When SeSn in Pnma, orthorhombic is calculated with HSE06+D3, the V/N is 25.1 Å³ per atom. In the lab, SeSn (Fm-3m) shows a volume of 27.27 Å³/atom (diffraction). We ran LDA against the same structure on CsCl-type GaNi (compare: structure) and found that its LDA energy relative to the lower-energy structure reported for its trial is 22 meV per atom. When ClCs<sub>2</sub>N<sub>3</sub> in I4/mmm, tetragonal is calculated with r²SCAN, the r2SCAN high-frequency relative permittivity is 2.56. We ran PBEsol on CaPtSr in F-43m, cubic (wavelength: 633, thickness: 10) and found that its polarization contrast in reflectance at 633 nm is 0 points, its volume-normalized absorption cross-section of a small spherical particle in water, averaged over λ = 400–700 nm is 37.9 μm² per μm³, its volume-normalized absorption cross-section of a small spherical particle in water, averaged over λ = 700–1350 nm is 5.1 μm² per μm³ and its ⟨ε<sub>2</sub>^inter⟩ (λ = 800–2500 nm) is 29.1. When CsF<sub>7</sub>W in R3, rhombohedral is calculated with r²SCAN, the calculated density is 4.95 g/cm3, the E<sub>compound</sub> − E<sub>competing</sub> phases is -95 meV per atom and the cohesive energy is 4.67 eV atom⁻¹. We ran r²SCAN on Ta3Ru2Pt in Pmma and found that its net magnetization is 0.00 Bohr magnetons per atom. We ran PBEsol on CaMg2Pt in Pnma (wavelength: 350, thickness: 10) and found that its yellowness (b*) is 8, its chroma C* is 8, its solar-weighted absorptance of a planar surface is 32 %, its visible light transmission (VLT) at 10 nm film thickness is 38 %, its energy width of the hyperbolic regime is 0.00 eV and its polarization contrast in reflectance at 350 nm is 12 points. We ran r²SCAN on IrN<sub>2</sub>Zr<sub>2</sub> in I4/mmm, tetragonal and found that its V/N is 12.7 Å³ per atom. We ran optB86b-vdW on ILuO<sub>3</sub>Th in P4/nmm, tetragonal and found that its calculated density is 8.59 g/cm3 and its E<sub>compound</sub> − E<sub>competing</sub> phases is 17 meV per atom. We ran r²SCAN on RaPdPtO4 in Pnma and found that its calculated density is 8.69 g/cm3, its E<sub>compound</sub> − E<sub>competing</sub> phases is 44 meV per atom and its cohesive energy is 4.55 eV atom⁻¹. We ran r²SCAN on CuCrSe2 in R3m and found that its energy separation to the next band at the valence band maximum is 0.00 eV, its smallest vertical gap to the next band up among states near the conduction band edge is 0.55 eV and its minimum splitting between the top two valence bands near the VBM is 0.00 eV. We ran r2SCAN+rVV10 on F<sub>6</sub>LuNa<sub>3</sub> in Pm, monoclinic and found that its V/N is 13.4 Å³ per atom. When BaTl<sub>6</sub> in R-3, rhombohedral is calculated with r²SCAN, the V/N is 31.9 Å³ per atom. When ZnBe2(BO3)2 in P-1 is calculated with r2SCAN+rVV10, the net magnetization is 0.00 Bohr magnetons per atom. We ran an independent-particle absorption spectrum (r2SCAN+rVV10, shifted to G0W0's gap) on NaNbTe2 in P63/mmc, no. 194 and found that its calculated blueshift of the optical absorption onset from the electronic band gap is 0.45 eV. We ran r²SCAN on GeSi<sub>2</sub>Sn in I-42d, tetragonal and found that its ΔH<sub>f</sub> is 0.10 eV atom⁻¹.